DFT results

## ordered Ga0.875Al0.125P [P3m1, no. 156]
GFN1-xTB (tight binding) results
volume per atom: 22.4 Å^3/atom

## In2SiF6 [Fm-3m, no. 225]
DFT-LDA results
polycrystalline shear modulus in the Voigt-Reuss-Hill approximation: 4.91 GPa
E_VRH: 14.06 GPa
elastic modulus C44: 4.37 GPa
transverse sound velocity v_t of the polycrystalline aggregate: 1.029 km/s
Θ_D (elastic): 141.9 K

## Zn3S2Se [Cm, no. 8]
r2SCAN meta-GGA results
crystallographic density D_x: 4.558 g cm⁻³
average nearest-neighbour interatomic distance: 2.354 Å
a-axis lattice constant: 14.36 Å
lattice parameter b: 3.871 Å
c-axis length: 9.237 Å
lattice angle β of the conventional cell: 105.7 °

## SnPb3Se4 [Cmmm], +0.75% biaxial strain in the (001) plane
DFT (PBE) results
volume per atom: 29.6 Å^3/atom

## ordered Mo0.25W0.75Se1.5Te0.5, two-dimensional crystal, uniaxially strained in-plane by -1%, normal to a shortest lattice vector
DFT (PBE) results
remark: doubtful
valence band maximum below the vacuum level: 4.75 eV

## HfTi3AlN3 [P-3m1, no. 164], +1.2% uniaxial deformation along [0001]
DFT-LDA results
theoretical band gap: 0.00 eV

## RuCo3Si4 [R3, no. 146]
AM05 results
net magnetic moment μ: 0.00 μB per atom

## Ta2PbS6 [C2/m, no. 12]
PBE+D3(BJ) results
heat of formation: -0.87 eV/atom

## CaMnSi [P4/nmm, no. 129]
DFT (PBE) results
volume per atom: 20.0 Å^3/atom
expt.: volume 20.81 Å³/atom (diffraction)

## Heusler YbAu2In
LDA (VWN) results
density of electronic states g(E) within roughly 0.2 eV on either side of the Fermi level: 1.156 states/eV per atom
average Fermi velocity: 3.406 10⁵ m/s

## ZrSeTe, two-dimensional crystal
DFT (PBEsol) results
remark: doubtful
valence band maximum below the vacuum level: 5.61 eV

## TaTi3Si4 [Pmmm, no. 47]
DFT (PBE) results
density of electronic states g(E) within roughly 0.2 eV on either side of the Fermi level: 0.584 states/eV per atom